{"compound": "Co2Ag2Cu3", "space_group": "I4mm", "method": "DFT (PBEsol)", "volume [Å³ per atom]": 13}
{"compound": "CdMgO6Zn4", "space_group": "P3", "system": "+3% biaxial strain in the (0001) plane, other dimensions held", "method": "LMBJ", "theoretical band gap [eV]": 2.8}
{"compound": "Sb3ScSe4Te2", "system": "two-dimensional structure", "method": "DFT-LDA", "hole mass (harmonic mean over directions) [m_e]": 0.686}
{"compound": "FeMnSi4", "space_group": "P4/mmm", "method": "DFT (PBEsol)", "spin polarisation near the Fermi level [%]": -22.97}
{"compound": "Fe5MnNiPt", "space_group": "Amm2", "method": "MACE-MPA-0 (machine-learned potential)", "formation energy [eV per atom]": 0.0}
{"compound": "Pt3AlNi4", "space_group": "Pmm2", "method": "DFT (PBEsol)", "formation energy [eV per atom]": -0.3}
{"compound": "FeH6Mg2", "space_group": "Fm-3m", "method": "PBEsol+DMFT", "largest lasting moment of a d shell in the paramagnet [μB]": 0.000, "largest instantaneous moment of a d shell [μB]": 1.319}
{"compound": "AgIn5", "space_group": "I4/mcm", "method": "SevenNet-l3i5 (machine-learned potential)", "lowest optical phonon at the zone centre (negative if imaginary) [cm⁻¹]": 25.17}
{"compound": "CdGeO4Tl2", "space_group": "I-4", "method": "HSE06 hybrid DFT", "remark": "doubtful: it relaxed to a cell whose proportions differ from the given one's by over 8%", "volume [Å³ per atom]": 18}
{"compound": "CoMnNiV", "space_group": "Pmmm", "method": "DFT-LDA", "density of states within about 0.2 eV of the Fermi level [states/eV per atom]": 0.867, "mean Fermi velocity [10⁵ m/s]": 2.924, "spin polarisation near the Fermi level [%]": 14.56, "shear modulus (Hill average) [GPa]": 140.4, "Young's modulus (Hill average) [GPa]": 358.4, "largest spin moment on one atom [μB]": 1.203}
{"compound": "Co4CuPt", "space_group": "P-6", "method": "r2SCAN meta-GGA", "lowest optical phonon at the zone centre (negative if imaginary) [cm⁻¹]": 125.4}
{"compound": "Fe6SiSn", "space_group": "P4/mmm", "method": "r2SCAN meta-GGA", "magnetic moment [μB per atom]": 1.7}
{"compound": "Ga2MgS2Se2", "space_group": "C2", "system": "on the lattice of MgAl2Se2S2", "method": "r2SCAN meta-GGA", "shear modulus (Hill average) [GPa]": 22.46, "Young's modulus (Hill average) [GPa]": 57.94, "Poisson's ratio (Hill average)": 0.290, "longitudinal speed of sound in a polycrystal [km/s]": 4.412, "transverse speed of sound in a polycrystal [km/s]": 2.400}
{"compound": "Zn2EuSb2", "space_group": "P-3m1", "method": "PBEsol+SOC", "magnetic moment [μB per atom]": 1.4, "lab value": "saturation moment per atom = 1.318 μB (trigonal, single crystal, in a saturating field, 1.72 K, SQUID magnetisation)"}
{"compound": "BiSbSc2Ti2", "space_group": "Cmcm", "method": "MACE-MPA-0 (machine-learned potential)", "bulk modulus [GPa]": 76}
{"compound": "Al3Fe2Pt", "space_group": "P4/mmm", "method": "SOGGA", "formation energy [eV per atom]": -0.6}
{"compound": "CGaLaScY", "space_group": "Pmmm", "method": "r2SCAN meta-GGA", "volume [Å³ per atom]": 23}
{"compound": "Al4NiRu3", "space_group": "Cmmm", "method": "HSE06 hybrid DFT", "remark": "doubtful: it includes the strain energy of another functional's geometry", "formation energy [eV per atom]": -0.9}
{"compound": "HgPb3Te4", "space_group": "C2/c", "system": "P1 order with 42% unlike pairs", "method": "GFN1-xTB (tight binding)", "transverse speed of sound in a polycrystal [km/s]": 2.086, "elastic Debye temperature [K]": 224.5}
{"compound": "YTi2As3", "space_group": "I4/mmm", "system": "on the lattice of YSc2As3", "method": "MS-B86bl", "density of states within about 0.2 eV of the Fermi level [states/eV per atom]": 0.913}
{"compound": "Al2KO6Ta", "space_group": "R-3", "method": "DFT (PBEsol)", "electron effective mass [electron masses]": 1.27}
{"compound": "HfTiGe2O8", "space_group": "I-4", "system": "+1.6% biaxial strain in the (001) plane", "method": "PET-MAD-S 1.6 (machine-learned potential)", "volume [Å³ per atom]": 10}
{"compound": "WMoSSe2Te", "space_group": "P3m1", "method": "rev-vdW-DF2", "volume [Å³ per atom]": 21}
{"compound": "CdS", "space_group": "R3m", "system": "at 6 GPa", "method": "PET-MAD-S 1.6 (machine-learned potential)", "volume [Å³ per atom]": 23, "lab value": "CdS (F-43m) at ambient pressure: volume = 24.81 Å³/atom (diffraction)"}